DFT results

MgMoMn$_{2}$B$_{4}$ (space group Pmmm) by PBEsol → formation energy -0.4 eV atom⁻¹
FeTi2S4 (space group Fd-3m) by optB88-vdW → volume per atom 18 Å³/atom
rhombohedral LaMnP2 (space group R-3m), same cell size and shape as LaTiP2 by HSE06 → electronic density of states near the Fermi level (within about 0.2 eV) 0.444 states/eV per atom, spin polarisation in the vicinity of the Fermi level 73.27 %, highest spin magnetic moment among all atomic sites 4.084 μB
HfPt2Se6 (space group C2/m) by HSE12s → computed E$_{g}$ (direct) 1.459 eV
SbS (space group P$\bar{3}$m1), -1% (0001) biaxial strain by rVV10 → energy difference ΔE with respect to the unstrained lattice 1.467 meV/atom, avg. in-plane stress (+ = tension) -0.893 GPa
NiMn (space group P4/mmm) by PBEsol → mass density 8.612 g/cc, average distance from each atom to its closest neighbor 2.478 angstrom, lattice parameter a 2.478 angstrom, c 3.569 angstrom, mean Ni-site bond distance (CN = 12) 2.493 angstrom; vs lab value: a = 2.6, c = 3.55 Å (L1_0, small primitive tetragonal cell)
InAlSe$_{3}$ (space group Cmc2$_{1}$) by PET-OMAD-S+D3(BJ) (machine-learned potential) (remark: without LO-TO splitting) → highest optical phonon frequency at Γ 399 cm^-1
Nd2FeCoO6 (space group P4/mmm), at 10 GPa by PBEsol → volume per atom 10 Å³/atom
Zn$_{5}$HgTe$_{6}$ (space group P1) by PBEsol+D3(BJ) (remark: doubtful: it includes the strain energy of another functional's geometry) → formation energy -0.1 eV atom⁻¹
AgAlS2 (space group P3m1), +4.5% shear strain between [1-100] and [0001] by PBEsol → orientationally averaged effective hole mass (harmonic average) 0.681 mₑ, energy difference ΔE with respect to the unstrained lattice 2.743 meV/atom, shearing stress (τ) 1.092 GPa
ordered Pd$_{4}$Te$_{0.5}$Se$_{0.5}$ (space group C2), -1% (001) biaxial strain by PBEsol+DMFT → maximum long-time d-shell magnetic moment in the paramagnetic phase 0.040 μB, largest instantaneous d-shell moment m$_{inst}$ 0.707 μB, mass enhancement m*/m 1.080
TiPdSi (space group P$\bar{6}$2m) by r2SCAN → bulk elastic modulus 177 GPa
monoclinic CsScH2P2O8 (space group P2_1/c), [100] axis strained uniaxially by +1.5% by PBEsol (remark: doubtful) → CBM effective mass 8.62 mₑ
Pb2TeSe6 (space group P-31m) by BEEF-vdW → volume per atom 28 Å³/atom
Nb$_{5}$Se$_{4}$ (space group I4/m), +0.75% [001]/[100] shear strain by HSE06 → computed band gap E$_{g}$ 0.0 eV; vs lab value: unstrained Nb5Se4 (I4/m): band gap = 0 eV (a metal, no gap)
tantalum disulfide (space group P2$_{1}$/c) by PBEsol → computed band gap E$_{g}$ 0.0 eV
ordered Zn$_{0.375}$Cd$_{0.625}$Se$_{0.5}$Te$_{0.5}$ (space group Cm) by PET-OMat-S (machine-learned potential) → Hill-averaged shear modulus G$_{H}$ 16.20 GPa, aggregate Young's modulus Y (VRH) 42.96 GPa, Poisson's ratio (Voigt–Reuss–Hill average) 0.326, polycrystalline longitudinal sound velocity 3.413 km s⁻¹, polycrystalline shear wave velocity 1.734 km s⁻¹, Debye temperature Θ$_{D}$ from the average sound velocity 185.2 K
Ge$_{3}$Si$_{2}$C$_{3}$ (space group Fmm2) by MACE-MPA-0 (machine-learned potential) → volume per atom 14 Å³/atom
CuGa$_{4}$MnSe$_{8}$ (space group R3m) by mBEEF → electronic density of states near the Fermi level (within about 0.4 eV) 0.172 states/eV per atom, spin polarisation in the vicinity of the Fermi level 64.79 %, highest spin magnetic moment among all atomic sites 3.899 μB
C$_{7}$H$_{5}$IO$_{2}$ (space group P2$_{1}$), under an applied pressure of 1.5 GPa by r²SCAN+rVV10+SOC → computed E$_{g}$ (direct) 2.179 eV
Nb$_{2}$MoAl (space group P4$_{2}$/mmc) by LDA (remark: doubtful: it includes the strain energy of another functional's geometry) → total-energy difference E − E(ordered Fm$\bar{3}$m) -50.70 meV/atom
Li2V2Se3S (space group P3m1) by PET-OMAD-S (machine-learned potential) → volume per atom 16 Å³/atom
Mn$_{2}$Ge (space group P6$_{3}$/mmc), -1% uniaxial deformation along [0001] by PBEsol → lattice parameter a 4.119 angstrom, c 4.937 angstrom, mass density 8.357 g/cc, average distance from each atom to its closest neighbor 2.408 angstrom, distance from germanium to the closest atom in its first coordination shell 2.378 angstrom, longest center-to-vertex distance in the Ge coordination polyhedron 2.679 angstrom
YVOSe$_{2}$ (space group C2/m), moments aligned ferromagnetically by PBEsol → lattice parameter a 11.44 angstrom, lattice constant b 3.655 angstrom, c 8.252 angstrom, mass density 6.048 g/cc, average distance from each atom to its closest neighbor 2.304 angstrom, conventional unit-cell parameter β 93.02 deg
Mg$_{3}$S$_{2}$Te (space group P$\bar{3}$m1), -3% uniaxial deformation along [11$\bar{2}$0] by LAK → computed band gap E$_{g}$ 0.3 eV
ordered Hf$_{0.8}$Zr$_{0.2}$Mn (space group P4/mmm) by PBEsol+DMFT → maximum long-time d-shell magnetic moment in the paramagnetic phase 1.698 μB, largest instantaneous d-shell moment m$_{inst}$ 2.551 μB, mass enhancement m*/m 2.347
ordered Pb$_{2}$CdTe$_{0.5}$S$_{0.5}$Se$_{2}$ (space group C2), +1.6% (100) biaxial strain by HSE06 → computed E$_{g}$ (direct) 1.264 eV
ordered Ga$_{0.5}$Al$_{0.5}$N (space group Cm) by PBEsol → volume per atom 11 Å³/atom
Mn$_{3}$Co$_{5}$ (space group Pmm2) by r2SCAN → electronic density of states near the Fermi level (within about 0.2 eV) 1.310 states/eV per atom, spin polarisation in the vicinity of the Fermi level -14.76 %, highest spin magnetic moment among all atomic sites 2.955 μB
Ta2W4Mo (space group R-3m), -1.2% uniaxial strain along [0001] by r2SCAN → volume per atom 16 Å³/atom
CoRu$_{5}$Sn$_{6}$ (space group C2/m), -1.2% (001) biaxial strain by PBEsol → electronic density of states near the Fermi level (within about 0.4 eV) 1.056 states/eV per atom, spin polarisation in the vicinity of the Fermi level -20.01 %, highest spin magnetic moment among all atomic sites 1.167 μB, energy difference ΔE with respect to the unstrained lattice 2.535 meV/atom, avg. in-plane stress (+ = tension) -2.065 GPa
Ti$_{6}$CrCo$_{5}$ (space group Cmmm) by MACE-MPA-0 (machine-learned potential) (remark: without LO-TO splitting) → highest optical phonon frequency at Γ 327 cm^-1